Simulation summary

vdW-DF-cx gives CoP2 (P21/c, no. 14) a volume of 12.8 Å³ per atom.
rev-vdW-DF2 gives Cs2Cd3Te4 (Ibam, no. 72) a volume of 38.2 Å³ per atom. Measurements on Cs2Cd3Te4 (Ibam) find a volume of 37.08 Å³/atom (diffraction).
OFR2 gives AsSeI (P21/c, no. 14) a volume of 30.2 Å³ per atom. Experimentally, it has a volume of 30.09 Å³/atom (diffraction).
vdW-DF2 predicts that MnV2O4 (Fd-3m, no. 227) has a volume of 11.5 Å³ per atom. Experimentally, it has a volume of 11.04 Å³/atom (diffraction).